{"formula": "BaO₆TeTi", "sg": "No. 163", "xc": "DFT (r2SCAN)", "shear modulus μ [GPa]": 41, "Young's modulus (Y) [GPa]": 108}
{"formula": "AlFeHo", "sg": "No. 38", "expt.": "AlFeHo (MgZn2 type, P63/mmc): saturation moment per atom = 2.7 μB", "xc": "DFT (r2SCAN)", "remark": "4f moments left out", "maximum atomic magnetic moment μ_max [μB]": 2.80, "magnetisation μ0M [T]": 0.15, "absolute spin polarisation at the Fermi level [%]": 9, "min(E_non-FM) − EFM [meV per magnetic atom]": -10}
{"formula": "Cd₄SeTe₃", "sg": "No. 25", "xc": "DFT (r2SCAN)", "enthalpy of formation [eV atom⁻¹]": -0.61}
{"formula": "CMg₄N₄(102) slab", "sg": "No. 62", "xc": "DFT (r2SCAN)", "surface energy per unit area [J m⁻²]": 1.30}
{"formula": "CuN₁₂Nb₁₀", "sg": "No. 162", "xc": "DFT (r2SCAN)", "enthalpy of formation [eV atom⁻¹]": -1.14}
{"formula": "AlCaLaO₄", "sg": "No. 63", "xc": "DFT (r2SCAN)", "net magnetization [μB per atom]": 0.00}
{"formula": "PbSnTe₂", "sg": "No. 166", "xc": "G₀W₀@r2SCAN", "quasi-particle gap from single-shot GW [eV]": 0.69}
{"formula": "MoTiV₂(010) slab", "sg": "No. 71", "xc": "r2SCAN+rVV10", "electron work function [eV]": 4.66}
{"formula": "Al₁₅Ge₄Ni₃(321) slab", "sg": "No. 229", "case": "non-spin-polarized", "xc": "DFT (r2SCAN)", "electron work function [eV]": 4.41}
{"formula": "Sr2YSbO6", "sg": "P21/c", "xc": "r2SCAN+U, at the ground state's structure", "Ce(III) 5d level depth below EC (est.) [eV]": 0.04}
{"formula": "BaIrO₃", "sg": "No. 63", "expt.": "BaIrO3 (9-layer polytype, C2/m): saturation moment per atom = 0.006 μB (5 K, magnetisation)", "xc": "DFT (r2SCAN)", "remark": "the magnetic order is undecided", "maximum atomic magnetic moment μ_max [μB]": 0.63, "magnetisation μ0M [T]": 0.16, "absolute spin polarisation at the Fermi level [%]": 75}
{"formula": "Al₃GaN₄", "sg": "No. 6", "xc": "DFT (r2SCAN)", "density ρ [g/cm3]": 4.03, "signed distance to the hull of all other phases (positive above) [meV per atom]": 4, "cohesive energy [eV atom⁻¹]": 5.48}
{"formula": "Ca₂PbPt₂", "sg": "No. 43", "case": "V_Pt⁰, under platinum-rich conditions", "xc": "DFT (r2SCAN)", "E_form [eV]": 1.28}
{"formula": "Cu₃FeTi₈(110) slab", "sg": "No. 123", "case": "non-spin-polarized", "xc": "DFT (r2SCAN)", "electron work function [eV]": 4.03}
{"formula": "BaF₈In₂(001) slab", "sg": "No. 12", "xc": "DFT (r2SCAN)", "surface energy per unit area [J m⁻²]": 0.53}
{"formula": "B2 CoGa", "sg": "No. 221", "case": "double counting: fixed, kelvin: 600, wavelength: 633", "xc": "r2SCAN+DMFT at 600 K with a fixed double counting, paramagnetic, from the conductivity under 0.5 eV", "ħω_p (DMFT, σ(ω) integrated from 0 to 0.5 eV) [eV]": 4.04}
{"formula": "anatase-type ZrO2", "sg": "I41/amd", "case": "(101) surface", "xc": "DFT (r2SCAN)", "VBM depth below vacuum [eV]": 7.45}
{"formula": "K₂Te₃Th", "sg": "No. 12", "xc": "DFT (r2SCAN)", "V/N [Å^3/atom]": 39.5}
{"formula": "GeSeS", "sg": "P21/c", "xc": "the study of doping limits (r2SCAN+rVV10, against HSE06's band edges)", "n-type Fermi-level limit below EC [eV]": -0.23, "lowest Fermi level attainable by p-type doping, referenced to the VBM [eV]": -0.05, "lower of the two doping limits, each measured into the gap from its band edge [eV]": -0.23}
{"formula": "Ce2Te5", "sg": "Cmcm", "xc": "r2SCAN+rVV10", "V/N [Å^3/atom]": 31.3}
{"formula": "As₂Mg", "sg": "No. 98", "case": "Mn_As", "xc": "the study of a defect (r2SCAN, against HSE06's band edges)", "formation energy of the defect with the Fermi level at mid-gap, under growth conditions that favour it [eV]": 2.54}
{"formula": "BZr₂(0001) slab", "sg": "No. 187", "xc": "the study of adsorption in HSE06+D4 (starting from r2SCAN's structures)", "energy change on oxygen adsorption using the HSE06 hybrid functional with Grimme's D4 dispersion [eV]": -3.60}
{"formula": "AlTh₂(312) slab", "sg": "No. 140", "xc": "DFT (r2SCAN)", "surface energy per unit area [J m⁻²]": 1.28}
{"formula": "In₂O₆SnZn", "sg": "No. 146", "xc": "r2SCAN+rVV10", "energy change ΔE on sulphurisation with H₂S [eV per H₂S]": -0.94}